DFT results

| crystal | symmetry | system | method | remark | result | experiment |
|---|---|---|---|---|---|---|
| Ni5GeAl | #123 | - | PET-OMat-S (machine-learned potential) | - | modulus of rigidity (Hill average) 48.67 GPa; Hill-averaged Young's modulus 131.9 GPa; C11 209.5 GPa; C12 104.7 GPa; C13 143.5 GPa; C33 162.3 GPa | - |
| Mn3Ir | #223 | - | r2SCAN-L | not the ground state; doubtful | volume per atom 12.5 Å3/atom | - |
| chalcopyrite CuGaTe2 | - | - | AM05 | - | volume per atom 27.8 Å3/atom | - |
| KCaSb | #129 | - | r²SCAN | - | formation energy per atom -0.98 eV atom⁻¹ | - |
| Y4Se3SCl4 | #42 | - | PET-MAD-S 1.6+D3(BJ) (machine-learned potential) | - | lowest Γ-point phonon frequency excluding acoustic modes (imaginary reported as negative) 61.62 1/cm | - |
| CoV2S6 | #12 | cell parameters taken from MnV2S6 | rev-vdW-DF2 | - | calculated band gap 0.00 eV | - |
| delafossite AgInO2 | #166 | (11-20) plane strained biaxially by +1.6% | r²SCAN | - | energy difference ΔE with respect to the unstrained lattice 5.971 meV/atom; mean in-plane stress (negative in compression) 4.106 GPa | - |
| Ca3SeC3 | Cmmm | +1% uniaxial strain along [010] | PET-MAD-S 1.6+D3(BJ) (machine-learned potential) | - | lowest Γ-point phonon frequency excluding acoustic modes (imaginary reported as negative) 51.86 1/cm | - |
| Ba2NiLi | #160 | - | r²SCAN | - | mass density 3.782 g/cm^3; average nearest-neighbor distance 2.989 Å; unit cell dimension a 4.536 Å; lattice constant c 25.15 Å; average distance from the Li site to its 3 nearest neighbors 2.619 Å | - |
| Pb4ZnS5 | #79 | - | LDA | - | calculated min. direct gap 1.044 eV | - |
| CaB2Se4 | #66 | cell parameters taken from CaB2S4 | HSE06 | - | calculated min. direct gap 2.006 eV | - |
| Co4Pd | #71 | - | GGA-PBEsol | without LO-TO splitting | maximum zone-center phonon frequency (no LO-TO splitting) 256 1/cm | - |
| SrScZn2Ga2 | #164 | - | SevenNet-l3i5 (machine-learned potential) | - | modulus of rigidity (Hill average) 23.43 GPa; Hill-averaged Young's modulus 61.70 GPa; C11 107.7 GPa; C12 52.96 GPa; C13 36.18 GPa; C33 64.33 GPa | - |
| LaAu2InO4 | #164 | - | rev-vdW-DF2 | - | formation energy per atom -1.63 eV atom⁻¹ | - |
| Al2Ga2P2NSb | #25 | - | LDA | - | near-Fermi-level density of states (DOS, window half-width ≈ 0.2 eV) 0.089 states/eV per atom | - |
| Na2LaAgI6 | #164 | - | HSE06 | doubtful | orientationally averaged effective hole mass (harmonic average) 2.724 m_0 | - |
| NbRu2Al | Fm-3m | - | vdW-DF3-opt1 | - | volume per atom 14.5 Å3/atom | volume = 14.43 Å³/atom (diffraction) |
| LiCa2SbO | #123 | - | r2SCAN50 | - | calculated band gap 3.07 eV | - |
| IrPt3Rh4 | #166 | under 4.5 GPa pressure | r²SCAN | without LO-TO splitting | maximum zone-center phonon frequency (no LO-TO splitting) 239 1/cm | - |
| MgZn2SSe2 | #156 | cell parameters taken from MgCd2SSe2 | PET-OMat-S (machine-learned potential) | without LO-TO splitting | maximum zone-center phonon frequency (no LO-TO splitting) 320 1/cm | - |
| LaCoNiAs2 | #119 | - | HSE06 | doubtful | formation energy per atom -0.92 eV atom⁻¹ | - |
| CdInPSe | R3m | on the lattice of CdInPS | r2SCAN+D3(BJ) | - | calculated band gap 1.18 eV | - |
| Sr2Cu2CoO2S2 | #139 | - | r²SCAN | doubtful: the run may have ended in a false, metastable or unconverged electronic or spin state | net magnetization 0.26 Bohr magnetons per atom | - |
| Mg3BN3 | P4/mmm | +2% uniaxial strain along [001], other dimensions held | HSE06 | - | calculated min. direct gap 1.675 eV | - |
| AuCuCl6 | R-3 | - | PET-MAD-S 1.6 (machine-learned potential) | - | formation energy per atom -0.38 eV atom⁻¹ | - |
| cadmoselite (CdSe) | - | - | GGA-PBEsol | without LO-TO splitting | maximum zone-center phonon frequency (no LO-TO splitting) 185 1/cm | - |
| Ni2TiAl | #225 | - | PET-OMat-S (machine-learned potential) | - | lowest Γ-point phonon frequency excluding acoustic modes (imaginary reported as negative) 107.4 1/cm | - |
| PbZnS2 | #31 | under 2 GPa pressure | HSEsol | - | calculated band gap 0.76 eV | - |
| AgTl3P2Se2 | #115 | - | GGA-PBEsol | - | calculated band gap 0.00 eV | - |
| MgCdZn5Se7 | #160 | - | HSE06 | doubtful: it includes the strain energy of another functional's geometry | formation energy per atom -0.92 eV atom⁻¹ | - |
| Cd6HgTe7 | #160 | - | GGA-PBEsol | - | formation energy per atom -0.35 eV atom⁻¹ | - |
| HfTaCS | P-6m2 | - | GGA-PBEsol | without LO-TO splitting | maximum zone-center phonon frequency (no LO-TO splitting) 660 1/cm | - |